[r2SCAN meta-GGA] Sn2CN2O in Pccn, Br substituting for O, 1 in 8: substitution energy = 3.7 eV
[HSE06 hybrid DFT] orthorhombic B2 Gd1 Ru2 in Fddd, (001) face, slab thickness = 4.9 Å: work function = 3.2 eV
[r2SCAN meta-GGA] rhombohedral Ni1 O6 Y2 Zn1 in R3̄, (112̄0) face, slab thickness = 10.9 Å: E_vac − E_CBM = 5.7 eV
[r2SCAN+SOC] orthorhombic Bi2 Cs1 F7 in Cmmm (remark: doubtful: it includes the strain energy of another functional's geometry): E_form = -2.6 eV atom⁻¹
[r2SCAN meta-GGA] L12 NbRh₃, (311) face, slab thickness = 4.6 Å: surface energy σ = 2.8 J m-2
[DFT-LDA] Fe6Co, (11-20) film, about 10 Å thick ({321} on the underlying cubic axes), with Al for the outermost Fe: D(E) averaged from about 0.2 eV below to about 0.2 eV above EF = 0.922 states/eV per atom, spin polarisation of the electronic states near the Fermi level = -6.85 %, largest atomic spin magnetic moment = 2.436 Bohr magnetons
[r2SCAN meta-GGA] orthorhombic ordered Ge₀.₁₈₇₅Si₀.₈₁₂₅ in Pmm2, Bi-on-Ge substitution (Bi_Ge) (site 3 of 3), 16.7% Bi doping: a = 3.906 angstrom, b-axis lattice constant = 7.802 angstrom, c = 11.01 angstrom, average of the 4 shortest interatomic distances from the doping site = 2.640 angstrom, change in average atomic volume = 1.838 %
[DFT (PBEsol)] cubic Au1 Ga1 Zr1 in F4̄3m: polycrystalline shear modulus in the Voigt-Reuss-Hill approximation = 52.64 GPa, Young's modulus E in the Hill approximation = 139.2 GPa, C11 = 180.2 GPa, C12 = 105.6 GPa, C44 = 66.32 GPa
[AM05] cubic N1 Zn3 Zr3 in Fd3̄m: D(E) averaged from about 0.4 eV below to about 0.4 eV above EF = 0.659 states/eV per atom
[PET-OMat-S (machine-learned potential)] ScCr3W2 in Cm: polycrystalline shear modulus in the Voigt-Reuss-Hill approximation = 64.12 GPa, Young's modulus E in the Hill approximation = 172.7 GPa, highest phonon frequency at q = 0 for the cell used in the calculation = 318.2 cm-1, energy relative to the composition-weighted average of ScCr₅ and ScW₅ in their C2/m forms = 48.71 meV/atom, ν (Hill average) = 0.347, longitudinal wave speed cL in a polycrystal = 5.017 km/s
[DFT (PBEsol)] tetragonal Mo1 Sc2 Si2 in P4/mbm, (100) face, slab thickness = 13.3 Å: surface energy σ = 2.4 J m-2
[HSE06 hybrid DFT] triclinic Ag1 Br3 Cl1 Ga1 in P1: a = 6.227 angstrom, b-axis lattice constant = 6.344 angstrom, c = 6.929 angstrom, D_calc = 3.555 g/cm3, average nearest-neighbour interatomic distance = 2.351 angstrom, average bond length from Ga to its 4 closest atoms = 2.307 angstrom
[DFT (PBEsol)] tetragonal Be3 O4 Zn1 in I4̄2m, (100) face, slab thickness = 6.0 Å: E_vac − E_CBM = 6.4 eV
[PET-OMat-S (machine-learned potential)] tetragonal Al4 Fe5 W1 in P4/mmm: bulk elastic modulus = 180 GPa
[DFT-LDA] tetragonal Bi2 In1 Y1 in P4/mmm, (110) face, slab thickness = 8.8 Å: computed electronic band gap = 0.0 eV
[r2SCAN meta-GGA] Ir2BiO6 in P-31m (remark: not the ground state): D(E) averaged from about 0.4 eV below to about 0.4 eV above EF = 0.468 states/eV per atom, spin polarisation of the electronic states near the Fermi level = -42.39 %, largest atomic spin magnetic moment = 0.588 Bohr magnetons
[r2SCAN meta-GGA] Ga6N3As2Sb in Cm, Sn substituting for Ga (site 4 of 6), 1 in 18: D(E) averaged from about 0.4 eV below to about 0.4 eV above EF = 0.050 states/eV per atom
[optB88-vdW] rhombohedral Al1 Ba1 Cu1 Zn1 in R3m, neutral interstitial H (Hᵢ), 32-site supercell, all Δμ = 0 relative to the elemental phases (remark: doubtful: it includes the strain energy of another functional's geometry): energy of formation = -0.6 eV
[HSE06 hybrid DFT] Zr4NbCN4 in R-3m, neutral Zr vacancy (next to 6 N), 30-atom cell, from the pure elements (remark: doubtful: it includes the strain energy of another functional's geometry): energy of formation = 2.9 eV
[HSE06 hybrid DFT] BiTaO4 in Cm: computed direct band gap = 4.809 eV; vs observed: BiTaO4 (P-1): band gap = 3.06 eV (powder, UV-vis diffuse reflectance)
[DFT (PBEsol)] orthorhombic Ir2 Si3 Ti3 in Cmcm, neutral Ti vacancy (V_Ti) (10-fold site), 48-site supercell, all Δμ = 0 relative to the elemental phases: energy of formation = 3.4 eV
[HSE06+D3(BJ)] triclinic Sb2 Se1 Te2 in P1̄, P-on-Se substitution (P_Se) (3-fold site), sublattice concentration 1/6: computed gap between the highest occupied and lowest unoccupied levels = 0.000 eV
[HSE06 hybrid DFT] rhombohedral ordered In₀.₄Al₀.₆P₀.₈Sb₀.₂ in R3m, (112̄0) face, slab thickness = 6.1 Å: E_vac − E_CBM = 4.7 eV
[v2-sregTM] cubic Ir1 Mg1 Sc2 in Fm3̄m, (110) face, slab thickness = 4.7 Å: D(E) averaged from about 0.2 eV below to about 0.2 eV above EF = 1.385 states/eV per atom
[r2SCAN meta-GGA] tetragonal Ge2 Y3 in P4/mbm, (101) face, slab thickness = 3.7 Å: average nearest-neighbour interatomic distance = 2.788 angstrom, geometric slab thickness excluding atomic radii = 2.714 angstrom, smallest interatomic separation = 2.648 angstrom
[r2SCAN meta-GGA] cubic Cr1 H6 K2 Na1 in Fm3̄m, (110) face, slab thickness = 8.5 Å: ionization potential = 4.7 eV
[HSE06 hybrid DFT] ordered W₀.₅Mo₀.₅S₁.₅Se₀.₅, neutral S vacancy (V_S) (site 3 of 3) in a sheet, supercell size: 36 atoms (remark: doubtful): ionization potential = 6.2 eV
[r2SCAN+D3(BJ)-ATM] monoclinic Ba2 Hf1 S4 in P2₁/m, As-on-S substitution (As_S) (site 1 of 3), sublattice concentration 1/16: computed largest gap near EF = 1.555 eV, computed gap between the highest occupied and lowest unoccupied levels = 0.635 eV
[MACE-MPA-0 (machine-learned potential)] tetragonal Au1 Pd2 Pt9 in P4/mmm, Ni-on-Pt substitution (Ni_Pt) (site 3 of 4), sublattice concentration 1/36: substitution energy = 0.0 eV
[PET-OMat-S (machine-learned potential)] tetragonal Ho1 Ru2 Si2 in I4/mmm: volume = 17 Å³ per atom; vs observed: volume = 16.37 Å³/atom (diffraction)
[HSE06 hybrid DFT] orthorhombic K1 Mn1 O5 Y2 in Immm: net magnetic moment μ = 0.4 Bohr magnetons per atom
[HSE06 hybrid DFT] tetragonal Cr1 Ni5 Zn4 in P4/mmm, (110) face, slab thickness = 3.6 Å: D(E) averaged from about 0.2 eV below to about 0.2 eV above EF = 0.479 states/eV per atom